DFT results

## VOF (No. 62)
MACE-MPA-0 (machine-learned potential) results
volume: 10.3 Å³ per atom

## CrPd5Au6 (No. 71)
r²SCAN results
remark: not the ground state
formation energy: -0.13 eV per atom

## InGa3Al2N6 (No. 21), neutral In-on-Ga antisite defect (In(Ga)) (site 2 of 2), 24-atom cell, chemical potentials of the pure elements
r²SCAN results
formation energy: 1.52 eV

## Mg2Hf2Pt3 (R-3m), (10-11) surface, 11.7 Å film
MGGAC results
density of states within about 0.2 eV of the Fermi level: 0.417 states/eV per atom

## TaPd12Sn3 (No. 123), Sb incorporated on the Sn sublattice (Sb(Sn)) (site 2 of 2), sublattice concentration 1/6
PBEsol results
density of states within about 0.4 eV of the Fermi level: 0.351 states/eV per atom

## Mn2Fe3Pt2Ni3 (P4mm), (110) surface, 5.5 Å film
r2SCAN+rVV10 results
remark: not the ground state; doubtful: it includes the strain energy of another functional's geometry
surface energy: 2.31 J/m²

## Fe4Co (No. 164), Ni incorporated on the Fe sublattice (Ni(Fe)) (site 3 of 4), 12.5% Ni doping
PBEsol results
remark: doubtful
density of states within about 0.4 eV of the Fermi level: 1.341 states/eV per atom
spin polarisation near the Fermi level: -4.28 %
net spin moment of the cell: 1.641 μB
largest spin moment on one atom: 1.419 μB

## Nb3C2 (R-3c), (0001) surface, 15.0 Å film
v2-sregTM results
density of states within about 0.2 eV of the Fermi level: 0.491 states/eV per atom

## (010)-oriented Ba2GaSnAs surface (No. 11), slab thickness = 9.2 Å
r²SCAN results
ionization potential: 3.17 eV

## Hf4AuZnC2 (No. 187)
PBEsol results
lowest optical phonon at the zone centre (negative if imaginary): 33.39 cm⁻¹

## Pd3B (No. 182)
TM results
calculated band gap: 0.00 eV
experimental value: Pd3B (Pnma): band gap 0 eV (metallic, no gap)

## (100)-oriented RbKCaH4 surface (No. 107), slab thickness = 4.4 Å
HSE06 results
electron affinity: 0.63 eV

## NiAs-type IrSn
HSE06 results
calculated band gap: 0.00 eV

## (110)-oriented Au8Ag3In2 surface (No. 65), slab thickness = 21.0 Å
PBEsol results
density of states within about 0.2 eV of the Fermi level: 0.293 states/eV per atom

## ScWF6 (Fm-3m)
SCAN results
remark: doubtful: a missing or small moment may come from starting with too little spin, or none
density of states within about 0.4 eV of the Fermi level: 0.938 states/eV per atom

## delafossite AgAlO2 (No. 166), Pb incorporated on the Al sublattice (Pb(Al)), sublattice concentration 1/7
r²SCAN results
lattice constant a: 2.958 Å
lattice constant c: 18.68 Å
mean distance from the doped site to its 6 nearest neighbours: 2.205 Å
change in volume per atom: 7.167 %

## Co5Pt6Cu (No. 65)
PET-OMat-S (machine-learned potential) results
remark: without LO-TO splitting
highest zone-center phonon frequency: 240 cm⁻¹

## (10-10)-oriented Fe2Co surface (No. 164), slab thickness = 3.4 Å
r²SCAN results
remark: doubtful
surface energy: 2.81 J/m²

## Mn3Si (No. 225)
PET-OMat-S (machine-learned potential) results
volume: 11.1 Å³ per atom
experimental value: volume 11.67 Å³/atom (diffraction)

## Ga6N5P (No. 146)
DD-r2SCANH results
calculated widest gap near the Fermi level: 2.615 eV
calculated gap between filled and empty levels: 2.615 eV

## delafossite CuGaO2 (No. 166)
HSE06 results
calculated widest gap near the Fermi level: 2.428 eV
calculated gap between filled and empty levels: 2.428 eV
experimental value: band gap 2.55 eV (powder, optical absorption)

## (010)-oriented wurtzite-derived BeSiN2 surface, slab thickness = 5.7 Å
r²SCAN results
ionization potential: 6.81 eV

## SrPdZnGe2 (No. 119), Pt incorporated on the Pd sublattice (Pt(Pd)), sublattice concentration 1/5
HSE06 results
density of states within about 0.4 eV of the Fermi level: 0.269 states/eV per atom

## GaS (No. 166), C incorporated on the S sublattice (C(S)), sublattice concentration 1/14
r2SCAN0 results
calculated gap between filled and empty levels: 1.626 eV

## PbTe2 (Pnnm), (010) surface, 11.8 Å film
PBEsol results
electron affinity: 4.14 eV

## Rb2PoCl6 (I4/m)
PBEsol results
volume: 30.8 Å³ per atom

## NbO2I (Pnma), sheet, 2 layers
rev-vdW-DF2 results
calculated band gap: 0.74 eV

## HP-clinoenstatite MgSiO3, C incorporated on the O sublattice (C(O)) (4-fold site), sublattice concentration 1/24
LDA results
remark: doubtful: it includes the strain energy of another functional's geometry
substitution energy: 10.29 eV

## (010)-oriented Mg2Zn3SSe4 surface (No. 44), slab thickness = 8.1 Å
HSE06 results
electron affinity: 3.38 eV

## beta-ZrMo2O8, Ta incorporated on the Mo sublattice (Ta(Mo)), sublattice concentration 1/8
HSE06 results
substitution energy: -0.69 eV

## MoAlSb, (100) slab, around 9 Å in thickness
PBEsol results
work function: 4.43 eV

## Mg2Pd3Zn (P4/mmm), (110) surface, 8.4 Å film
LDA results
remark: doubtful
density of states within about 0.2 eV of the Fermi level: 0.350 states/eV per atom